{"compound": "NbScSrBaO₆", "space_group": "Cm, monoclinic", "method": "MACE-MPA-0+D3(BJ) (machine-learned potential)", "remark": "without LO-TO splitting", "highest phonon wavenumber at q = 0 (without LO–TO splitting) [cm-1]": 783}
{"compound": "Ga₂InBAs₂P₂", "space_group": "Cm, monoclinic", "method": "MS1", "calculated band gap E_g [eV]": 0.6}
{"compound": "Ag₈Mo", "space_group": "I4/mmm, tetragonal", "method": "r²SCAN", "remark": "without LO-TO splitting", "highest phonon wavenumber at q = 0 (without LO–TO splitting) [cm-1]": 163}
{"compound": "Cd₅MgS₂Te₄", "space_group": "P3m1, trigonal", "method": "optB88-vdW", "remark": "doubtful: the cell isn't fully relaxed", "E_f [eV/atom]": -0.6}
{"compound": "Sc2AlN3", "space_group": "C2/m", "method": "r²SCAN+rVV10", "calculated band gap E_g [eV]": 0.7}
{"compound": "Ga4As3P", "space_group": "Amm2", "method": "HSE06", "ρ [g/cm^3]": 4.718, "mean distance to the closest neighbouring atom [Å]": 2.415, "a-axis lattice constant [Å]": 3.982, "b-axis lattice constant [Å]": 9.763, "c-axis length [Å]": 9.680, "average distance from As to its 4 nearest neighbors [Å]": 2.457}
{"compound": "Ti₃ZrHf₂N₆", "space_group": "C2/m, monoclinic", "system": "pressurized to 12 GPa", "method": "r²SCAN+rVV10", "calculated band gap E_g [eV]": 0.0}
{"compound": "Si₂CGe", "space_group": "P4̄m2, tetragonal", "system": "-1% strain applied along the [100] axis", "method": "WC", "electronic density of states near the Fermi level (within about 0.2 eV) [states/eV per atom]": 0.107}
{"compound": "PbCO₂Cl", "space_group": "C2/m, monoclinic", "system": "(010)-plane biaxial strain: +2%", "method": "HSE06", "calculated band gap E_g [eV]": 4.3}
{"compound": "In₂Au₄YLa₅", "space_group": "I4mm, tetragonal", "system": "keeping the La₅YAu₄Ag₂ lattice", "method": "r²SCAN", "min. optical phonon freq. at Γ (imag. as negative) [cm-1]": 23.52}
{"compound": "AgBSe₂", "space_group": "I4̄2d, tetragonal", "method": "HSE06", "calculated band gap E_g [eV]": 2.7}
{"compound": "fluorite-type SiO2", "space_group": "Fm-3m", "method": "PBEsol+D3", "volume per atom [Å3/atom]": 8, "experiment": "SiO2 (P3121): volume 12.58 Å³/atom (diffraction)"}
{"compound": "As₄Se₃Te₃", "space_group": "Cm, monoclinic", "method": "M08-SO", "calculated band gap E_g [eV]": 2.4, "experiment": "As2Se1.5Te1.5 (alloy, amorphous): optical gap 0.94 eV (optical absorption edge)"}
{"compound": "Pt₂Sc₃", "space_group": "P3̄m1, trigonal", "method": "HSE06", "min. optical phonon freq. at Γ (imag. as negative) [cm-1]": 97.05}
{"compound": "SnZnZrAg", "space_group": "Pmmm, orthorhombic", "method": "SOGGA", "electronic density of states near the Fermi level (within about 0.2 eV) [states/eV per atom]": 0.334, "mean Fermi velocity ⟨v_F⟩ [10⁵ m/s]": 6.488}
{"compound": "FeB-type lanthanum monosilicide", "space_group": "Pnma, orthorhombic", "method": "PET-OMAD-S (machine-learned potential)", "remark": "without LO-TO splitting", "highest phonon wavenumber at q = 0 (without LO–TO splitting) [cm-1]": 313}
{"compound": "SnCaNa₂Br₆", "space_group": "R3, rhombohedral", "method": "GGA-PBEsol", "volume per atom [Å3/atom]": 31}
{"compound": "TaCs₃S₂Se₂", "space_group": "Fmm2, orthorhombic", "system": "(001)-plane biaxial strain: -2%", "method": "DD-r²SCANH", "calculated smallest direct gap [eV]": 4.573}
{"compound": "AuV₂Ti", "space_group": "F4̄3m, cubic", "method": "vdW-DF-C09", "electronic density of states near the Fermi level (within about 0.2 eV) [states/eV per atom]": 1.240, "mean Fermi velocity ⟨v_F⟩ [10⁵ m/s]": 2.211}
{"compound": "InGeAlTe₃", "space_group": "P3m1, trigonal", "method": "GGA-PBEsol", "electronic density of states near the Fermi level (within about 0.2 eV) [states/eV per atom]": 0.270, "VRH shear modulus G [GPa]": 20.45, "E_VRH [GPa]": 52.98, "C11 [GPa]": 78.14, "C12 [GPa]": 32.29, "C13 [GPa]": 32.97}
{"compound": "fluorite-type platinum dialuminide", "space_group": "Fm3̄m, cubic", "system": "under +3.38% shear between [001] and [110]", "method": "PET-MAD-S 1.6 (machine-learned potential)", "remark": "without LO-TO splitting", "highest phonon wavenumber at q = 0 (without LO–TO splitting) [cm-1]": 287}
{"compound": "dicobalt carbide (Co₂C)", "space_group": "Pnnm, orthorhombic", "system": "(001)-plane biaxial strain: -2.25%", "method": "WC", "remark": "without LO-TO splitting", "highest phonon wavenumber at q = 0 (without LO–TO splitting) [cm-1]": 742}
{"compound": "wurtzite gallium(III) phosphide", "method": "GW (G0W0@PBE)", "calculated smallest direct gap [eV]": 2.019, "experiment": "GaP (wurtzite, P63mc): band gap 2.13 eV (nanostructure, 4 K)"}
{"compound": "Zn₂CuTi₃", "space_group": "P4/mmm, tetragonal", "method": "MACE-MPA-0 (machine-learned potential)", "bulk modulus K [GPa]": 116}